Calculations on BaOHBr (No. 62) with DD-r2SCANH with spin-orbit coupling yield a DD-r2SCANH minimum direct gap minus fundamental gap of 0.00 eV. Calculations on Ga$_5$Co$_3$La$_8$O$_{24}$ (No. 148) with r2SCAN+U yield a volume of 11.5 Å³ per atom. With our DFT code (PBEsol), we obtain for ZrO2: monoclinic ZrO2 with 1 C and 2 Y added, and 2 Zr removed, structure 1b822a an energy referenced to the starting point of -0.62 eV. With DFT (PBE), we obtain for CdTi$_2$ (No. 139) a volume of 18.5 Å³ per atom. In the lab, it shows a volume of 18.36 Å³/atom (diffraction). Calculations on 10^17.9 cm⁻³ P-doped ZnTe from growth at 1000 °C and anion share 0.1 with VASP (PBEsol) (remark: in holes, at the solubility limit) yield a common logarithm of the doping limit per cubic centimetre of 20.41. Calculations on Bi$_4$Sm$_2$O$_9$ (No. 18) (NM calculation) with r2SCAN meta-GGA yield a D$_{calc}$ of 8.17 g/cm3. With VASP (LAK), we obtain for CdS/Ga$_3$InAs$_4$ (anion first, ε = +1% in Ga$_3$InAs$_4$) (remark: positive if it keeps its carrier in the second material) a valence band edge offset of 1.00 eV and a ΔE$_c$ of 0.140 eV. With VASP (HSE06 on PBE+U geometries), we obtain for Ga$_{21}$In$_{15}$N$_{36}$ (10 nm thick) with Be-S defects a trap energy E$_T$ − E$_V$ of 0.3064 eV, a log₁₀ of the Shockley-Read-Hall (SRH) carrier lifetime of -6.62 s and an IQE at 1000 A/cm² of 47.7 %. Calculations on Ta2Sb (P4/nmm) with r2SCAN meta-GGA yield a D$_{calc}$ of 12.41 g/cm3, an E$_{hull}$ (compound itself excluded from the hull) of 63 meV atom⁻¹, an atomization energy per atom of 6.27 eV/atom and a total DOS at the Fermi energy of 0.37 per eV per atom. Calculations on Ni$_3$Sc (No. 194) with r2SCAN meta-GGA (remark: the magnetic order is undecided) yield a maximum local moment m$_{max}$ of 0.26 μB, a magnetisation μ$_{0M}$ of 0.12 T, a spin polarization ratio at the Fermi energy (absolute value) of 45 % and an energetic preference for ferromagnetism over the lowest-lying alternative ordering of 2 meV per magnetic atom. Calculations on CaKF$_3$ (No. 62) with r2SCAN meta-GGA yield a volume of 16.6 Å³ per atom. With r2SCAN meta-GGA, we obtain for HfEuP$_2$ (No. 166) a magnetization M of 0.00 μ_B/atom.